Simulation summary

Formula & Symmetry & Case & experiment & Method & Remark & Result \\
\hline
TaS2H & R3m & - & - & TASK & - & hole effective mass m_h* harmonically averaged over directions 0.772 m₀ \\
HgZn2SSe2 & Cm & - & - & DFT-r2SCAN & - & hole effective mass m_h* harmonically averaged over directions 0.247 m₀ \\
ordered Ga0.5Al0.5Se0.5S0.5 & P3m1 & atomically thin sheet, 4 layers thick & - & DFT (LDA) & - & hole effective mass m_h* harmonically averaged over directions 4.241 m₀ \\
BiSbSeTe2 & R-3m & atomically thin sheet, 3 layers thick & - & rVV10 & doubtful: the gap is so narrow that the bands may be inverted & hole effective mass m_h* harmonically averaged over directions 0.299 m₀ \\
wolframite-type indium vanadate & - & - & - & DFT-r2SCAN & - & hole effective mass m_h* harmonically averaged over directions 1.230 m₀ \\
CuI2Cl & P21/m & - & - & DFT-PBEsol & - & hole effective mass m_h* harmonically averaged over directions 1.546 m₀; shear modulus (VRH average) 10.05 GPa; VRH Young's modulus 25.68 GPa; highest zone-center phonon frequency of the computed cell 221.1 cm-1; Poisson's ratio from the Hill-averaged bulk and shear moduli 0.277; speed of sound (longitudinal, polycrystalline) 2.552 km/s \\
K2CdGeSe3S & Cm & - & - & PBEsol+D3(BJ) & - & hole effective mass m_h* harmonically averaged over directions 0.887 m₀ \\
Pt3Sn2SeS9 & Cm & - & - & optB88-vdW & doubtful & hole effective mass m_h* harmonically averaged over directions 1.133 m₀ \\
InGa3Se4Te4 & P1 & - & - & DFT-HSE06 & - & hole effective mass m_h* harmonically averaged over directions 0.408 m₀ \\
ordered In0.2Al0.2Ga0.6P0.6As0.4 & Cm & - & - & DFT-r2SCAN & - & hole effective mass m_h* harmonically averaged over directions 0.226 m₀; excess enthalpy over a mechanical mixture of Imm2 InAl4P3As2 and Imm2 InGa4P3As2 5.523 meV per atom \\
SrCaSn & F-43m & - & - & SCAN & doubtful & hole effective mass m_h* harmonically averaged over directions 0.564 m₀ \\
Mg2GeO4 & Fddd & - & Mg2GeO4 (Pnma): longitudinal speed of sound 7.4 km/s (polycrystal, 98.3% dense, 293 K, ultrasonic); Mg2GeO4 (spinel, Fd-3m): shear modulus 110 GPa (single crystal, 298 K) & DFT-PBEsol & - & hole effective mass m_h* harmonically averaged over directions 1.474 m₀; shear modulus (VRH average) 53.04 GPa; VRH Young's modulus 138.1 GPa; Poisson's ratio from the Hill-averaged bulk and shear moduli 0.302; speed of sound (longitudinal, polycrystalline) 6.883 km/s \\
Sn2PtSe6 & R-3 & sheet, 2 layers & - & rev-vdW-DF2 & doubtful: two programs disagree under rev-vdW-DF2 & hole effective mass m_h* harmonically averaged over directions 2.279 m₀ \\
SrMg5SeS5 & P1 & - & - & SCAN+rVV10 & - & hole effective mass m_h* harmonically averaged over directions 0.594 m₀ \\
NbSeSI2 & P-1 & - & - & mTASK & - & hole effective mass m_h* harmonically averaged over directions 1.672 m₀ \\
NaCN4H3O & Pmma & - & - & HSE06+D3 & doubtful & hole effective mass m_h* harmonically averaged over directions 1.686 m₀ \\
Pb3SSeTe & C2/m & - & - & optB86b-vdW & - & hole effective mass m_h* harmonically averaged over directions 0.141 m₀ \\
Ga3SiCPN2 & Pm & - & - & MS-B86bl & - & hole effective mass m_h* harmonically averaged over directions 0.396 m₀; excess enthalpy over a mechanical mixture of Pm Ga3SiCN3 and Pm Ga3SiCP3 144.4 meV per atom \\
Mg6SeSTe4 & Cm & - & - & rMS-RPBEl & - & hole effective mass m_h* harmonically averaged over directions 0.768 m₀; excess enthalpy over a mechanical mixture of Imm2 Mg3STe2 and Imm2 Mg3SeTe2 0.469 meV per atom \\
BaAlGaSe4 & Ama2 & - & - & DFT-r2SCAN & doubtful: two programs disagree under PBEsol & hole effective mass m_h* harmonically averaged over directions 0.732 m₀ \\
In2SiS3 & P-1 & atomically thin sheet, 1L & - & DFT (LDA) & - & hole effective mass m_h* harmonically averaged over directions 1.475 m₀ \\
Al3Sc6In2GaN12 & P-1 & - & - & r2SCAN+rVV10 & - & hole effective mass m_h* harmonically averaged over directions 0.708 m₀ \\
MgCu2SiSSe3 & Cm & - & - & DFT-r2SCAN & - & hole effective mass m_h* harmonically averaged over directions 0.517 m₀ \\
mercuric selenide & Pnma & atomically thin sheet, 2 layers thick & - & r2SCAN+D3(BJ) & - & hole effective mass m_h* harmonically averaged over directions 0.207 m₀ \\
Na2AlScTeSe3 & C2/m & - & - & DFT-PBEsol & - & hole effective mass m_h* harmonically averaged over directions 0.318 m₀; excess enthalpy over a mechanical mixture of P2/m Na2AlScTe4 and P2/m Na2AlScSe4 24.99 meV per atom \\
CsTl3K4S4 & Pm & - & - & DFT-HSE06 & - & hole effective mass m_h* harmonically averaged over directions 1.616 m₀; median optical transition energy E_med 5.025 eV \\
calcium pyrovanadate & C2/m & - & - & PBEsol+U & doubtful & hole effective mass m_h* harmonically averaged over directions 3.064 m₀ \\
Ca2PbSnO6 & P21/c & - & - & DFT-PBEsol & doubtful & hole effective mass m_h* harmonically averaged over directions 2.599 m₀ \\
GeHfO3 & R3m & - & - & DFT-r2SCAN & - & hole effective mass m_h* harmonically averaged over directions 1.522 m₀ \\
Cd2SnSeS3 & P1 & - & - & DFT-PBEsol & - & hole effective mass m_h* harmonically averaged over directions 0.310 m₀; excess enthalpy over a mechanical mixture of I-4 Cd2SnSe4 and I-4 Cd2SnS4 1.235 meV per atom \\
ScOBr & Pmmn & sheet, 1 layer & - & rVV10 & - & hole effective mass m_h* harmonically averaged over directions 1.119 m₀ \\
ordered AuBr0.5I0.5 & P42cm & atomically thin sheet, 1L & - & optB88-vdW & - & hole effective mass m_h* harmonically averaged over directions 0.505 m₀ \\